In the lab, S (amorphous, glassy) shows a Poisson's ratio of 0.379 (273 K). With PET-OMat-S+D3(BJ) (machine-learned potential), we obtain for S (space group P3$_{1}$21) a c$_{44}$ of 14.62 GPa and a Poisson's ratio (Voigt–Reuss–Hill average) of 0.207.

With mBJ, we obtain for Si$_{2}$N$_{2}$O (space group Cmc2$_{1}$) (+2.4% equibiaxial strain in (010)) a hole eff. mass (directional harmonic avg.) of 2.342 m_0.

As measured, unstrained InP (zincblende, F-43m) has a band gap of 1.34 eV (300 K). With GW (G0W0@LDA), we obtain for InP ([110] axis strained uniaxially by +0.75%) a calculated minimum vertical band gap of 1.119 eV.

With PBE+D3, we obtain for ordered Li$_{4}$Si$_{0.5}$Ge$_{0.5}$O$_{4}$ (space group Amm2) ([010] axis strained uniaxially by +0.5%) a hole eff. mass (directional harmonic avg.) of 2.774 m_0.

Calculations on HfWCSi (space group R3m) (+1.6% biaxial strain in the (0001) plane) with r2SCAN yield a strain perpendicular to the (0001) plane of -1.607 %.

Measurements on Mo (Im-3m) find a C44 of 108.9 GPa (bcc, single crystal, listed beside 0 K calculations), a Poisson's ratio of 0.32 (bcc, 298 K), a longitudinal speed of sound of 6475 m/s (293 K), a transverse speed of sound of 3350 m/s, or 3.35 km/s (298 K) and a Debye temperature of 380 K (bcc, 298 K). Calculations on Mo with SCAN yield a c$_{44}$ of 109.4 GPa, a Poisson's ratio (Voigt–Reuss–Hill average) of 0.294, a longitudinal wave velocity of the polycrystalline aggregate of 6.602 km s⁻¹, a shear sound speed (polycrystalline) of 3.568 km s⁻¹ and a Debye characteristic temperature from elastic data of 474.5 K.

With HSE03, we obtain for In3AlN4 (space group R3m) a calculated minimum vertical band gap of 0.803 eV.

With LDA, we obtain for ZrOS (space group P2$_{1}$3) a hole eff. mass (directional harmonic avg.) of 0.637 m_0.

Calculations on TiCrO$_{2}$Br$_{2}$ (space group Pmm2) (in the unit cell of TiCrO$_{2}$Cl$_{2}$) with rVV10 yield a near-Fermi-level density of states (DOS, window half-width ≈ 0.2 eV) of 0.589 states/eV per atom, a spin polarisation near the Fermi level of 97.46 % and a largest single-site spin moment (m$_{max}$) of 2.501 μB.

Calculations on zinc-blende WN with PBE yield a near-Fermi-level density of states (DOS, window half-width ≈ 0.2 eV) of 0.947 states/eV per atom, a mean magnitude of the group velocity on the Fermi surface of 4.701 10⁵ m/s and an E − E$_{WZ}$ of 281.6 meV/atom.

Calculations on MgSn$_{5}$O$_{6}$ (space group Cm) with MACE-MPA-0 (machine-learned potential) yield an E$_{form}$ of -1.58 eV/atom.

With LDA, we obtain for PtLi$_{3}$Sn$_{4}$ (space group P2/m) a V/N of 20.5 A^3/atom.

Calculations on InBPSb (space group Pmm2) with PBEsol yield a lowest Γ-point phonon frequency excluding acoustic modes (imaginary reported as negative) of 51.47 cm-1.

With PET-MAD-S 1.6 (machine-learned potential), we obtain for Hf$_{3}$Ti$_{2}$NbN$_{6}$ (space group Amm2) ([100] axis strained uniaxially by +1.5%) a ΔE vs. the undeformed cell of 3.617 meV/atom and an axial stress under uniaxial loading (tensile positive) of 6.942 GPa.

Calculations on ordered Cd$_{0.75}$Zn$_{0.25}$Te$_{0.5}$Se$_{0.5}$ (space group Pm) with PET-OMAD-S (machine-learned potential) yield an E$_{form}$ of -0.47 eV/atom.

With PBE, we obtain for WGe$_{2}$ (space group I4/mmm) (in the unit cell of WSi$_{2}$) an average nearest-neighbour interatomic distance of 2.604 angstrom and an average of the 10 shortest interatomic distances from the Ge site of 2.633 angstrom.

With PBEsol, we obtain for Hf4Ti2C3N3 (space group Pm) (+4.5% shear strain between [001] and [010]) a calculated electronic band gap of 0.00 eV.

Calculations on ordered Sn$_{0.2}$Ge$_{0.2}$Si$_{0.6}$ (space group R3m) with PBE yield a near-Fermi-level density of states (DOS, window half-width ≈ 0.2 eV) of 0.042 states/eV per atom.

Calculations on PdCoAl$_{4}$ (space group R$\bar{3}$m) (under 10 GPa pressure) with r2SCAN yield a V/N of 14.8 A^3/atom.

With rVV10+U, we obtain for MgCd2Zn2S5 (space group R3m) (at 2 GPa) a conduction-band effective mass of 0.17 m_0.

As measured, GaAs (F-43m) has a volume of 22.59 Å³/atom (diffraction). Calculations on wurtzite GaAs (space group P6$_{3}$mc) with r2SCAN yield a V/N of 22.9 A^3/atom.

Calculations on Ru$_{3}$Ir (space group Pmm2) with SevenNet-0 (machine-learned potential) yield an E$_{form}$ of -0.04 eV/atom.

With PBE, we obtain for SrCaTiZrO6 (space group F-43m) a calculated minimum vertical band gap of 2.423 eV.

With PET-MAD-S 1.6+D3(BJ) (machine-learned potential), we obtain for ZnN$_{2}$O$_{6}$ (space group Pa$\bar{3}$) ([111] axis strained uniaxially by +1.5%) a V/N of 11.5 A^3/atom.